Simulation summary

We ran hybrid DFT (HSE06) on substitutional hydrogen on the oxygen site (H_O) (next to 1 Ti) in Ruddlesden-Popper distrontium titanate (space group I4/mmm, #139) (1 out of 20) and found that its calculated widest gap near the Fermi level is 3.345 eV and its calculated gap between filled and empty levels is 0.000 eV. Experiment gives undoped Sr2TiO4 (Ruddlesden-Popper n=1 layered perovskite, tetragonal, I4/mmm) a band gap of 3.33 eV (powder, UV-Vis diffuse reflectance).
We ran DFT (LDA) on substitutional lead on the lutetium site (Pb_Lu) in M-type lutetium orthotantalate (1 out of 4) and found that its calculated widest gap near the Fermi level is 2.495 eV and its calculated gap between filled and empty levels is 0.000 eV.
When orthorhombic silicon(IV) selenide is calculated with HSE06+D3(BJ), the calculated widest gap near the Fermi level is 2.456 eV and the calculated gap between filled and empty levels is 2.456 eV. When SiSe2 (phase not stated) is measured, the band gap is 2.4 eV.
We ran DD-r2SCANH on a neutral chlorine-site vacancy (V_Cl) (site 5 of 7) in TlBi2Cl7 (space group P-1, #2) (calculated in a cell of 40 atoms) and found that its calculated widest gap near the Fermi level is 2.636 eV, its calculated gap between filled and empty levels is 2.093 eV, its net spin moment of the cell is 1 μB and its largest spin moment on one atom is 0.355 μB.
When substitutional antimony on the selenium site (Sb_Se) (site 2 of 5) in ordered CdS0.375Se0.625 (space group P3m1, #156) (1 out of 15) is calculated with r2SCAN+rVV10 (remark: doubtful: the moment doesn't fit the electron count, so bands are partly filled on this k-mesh), the calculated widest gap near the Fermi level is 0.467 eV and the calculated gap between filled and empty levels is 0.000 eV.
We ran B3PW91 on substitutional bismuth on the arsenic site (Bi_As) in chalcopyrite zinc silicon diarsenide (space group I-42d, #122) (1 out of 16) and found that its calculated widest gap near the Fermi level is 1.951 eV and its calculated gap between filled and empty levels is 1.951 eV. Experiment gives undoped ZnSiAs2 (chalcopyrite, I-42d) a band gap of 1.7 eV (300 K, direct).
When FrPbCO3F (space group P-6m2) is calculated with DD-RSH-CAM, the calculated widest gap near the Fermi level is 6.236 eV and the calculated gap between filled and empty levels is 6.236 eV.
We ran DD-RSH-CAM on Ni substituting for Cu in Cu2ZnSiS4 (space group Pmn21) (1 in 8) and found that its calculated widest gap near the Fermi level is 3.057 eV, its calculated gap between filled and empty levels is 3.057 eV, its net spin moment of the cell is 1 μB and its largest spin moment on one atom is 1.007 μB. In experiments on undoped Cu2ZnSiS4 (orthorhombic, wurtzite-derived, Pmn21), the band gap is 3.04 eV.
When mazorite (Ba3P2O8) is calculated with PBE0-1/3, the calculated widest gap near the Fermi level is 8.581 eV and the calculated gap between filled and empty levels is 8.581 eV.
When substitutional chlorine on the selenium site (Cl_Se) in CsPSSe2 (space group Immm, #71) (1 out of 16) is calculated with hybrid DFT (HSE06), the calculated widest gap near the Fermi level is 1.425 eV and the calculated gap between filled and empty levels is 0.000 eV.
When a neutral Cl vacancy (site 2 of 3) in HMnCl3 (space group P-1) (30-atom cell) is calculated with hybrid DFT (HSE06) (remark: not the ground state; doubtful), the calculated widest gap near the Fermi level is 2.060 eV.
We ran MS0 on Ti substituting for Zr in Ruddlesden-Popper Ba2ZrO4 (space group I4/mmm) (1 in 5) and found that its calculated widest gap near the Fermi level is 3.217 eV and its calculated gap between filled and empty levels is 3.217 eV.